Calculated properties

Calculations on In2PSb (R-3m) with PET-OMat-S (machine-learned potential) yield a c44 of 22.89 GPa, a νH of 0.335, a polycrystalline longitudinal sound velocity of 3.441 km s⁻¹, a transverse sound velocity vt of the polycrystalline aggregate of 1.716 km s⁻¹ and a Debye temperature derived from elastic moduli of 195.7 K.

Calculations on YScIn2N4 (R-3m, No. 166) with DFT (r2SCAN) yield a static dielectric constant κ of 41.8.

With revPBE+D3(BJ), we obtain for ordered Ga0.8Al0.2P (Imm2, No. 44) (-2.4% (001) biaxial strain) (remark: doubtful: differences from other cells or methods may come from unequal k-meshes, smearings or other settings) a conduction-band effective mass of 0.32 m_e.

With MEAM (force field), we obtain for wurtzite AlN (P63mc) (+1% uniaxial strain along [1-100]) a cell volume per atom of 10.5 Å^3/atom. When unstrained AlN (P63mc) is measured, the volume is 10.43 Å³/atom (diffraction).

Calculations on beta-nickel monoaluminide (+0.8% (110) biaxial strain) with EAM (force field) yield a cell volume per atom of 11.5 Å^3/atom. In the lab, unstrained NiAl (Pm-3m) shows a volume of 11.96 Å³/atom (diffraction).

Calculations on GaBNAs (R3m) with PET-MAD-S 1.6 (machine-learned potential) (remark: without LO-TO splitting) yield a highest phonon wavenumber at q = 0 (without LO–TO splitting) of 881 cm-1.

Calculations on Zn4Se2STe (Pm) (+1.5% biaxial strain in the (010) plane) with DFT-PBEsol yield a conduction-band effective mass of 0.10 m_e.

Calculations on AgCuAl (Imm2) with DFT-PBEsol yield a mean density of states in a window of roughly ±0.2 eV centred on EF of 0.233 states/eV per atom and a ⟨vF⟩ of 10.88 10⁵ m/s.

Calculations on PbSe (F-43m) with PBEsol+D3(BJ) yield a cell volume per atom of 39.1 Å^3/atom. Experiment gives PbSe (Fm-3m) a volume of 28.67 Å³/atom (298 K, diffraction).

Calculations on TiSi2O6 (C2, No. 5) with r2SCAN+D3(BJ) yield a cell volume per atom of 13.8 Å^3/atom.

Calculations on spinel zinc rhodium oxide with revPBE yield a harmonic mean of the directional hole effective masses of 2.343 m_e.

Calculations on rock-salt gallium phosphide (Fm-3m, No. 225) with RPBE+D3 yield a cell volume per atom of 17.2 Å^3/atom. In the lab, GaP (F-43m) shows a volume of 20.24 Å³/atom (diffraction).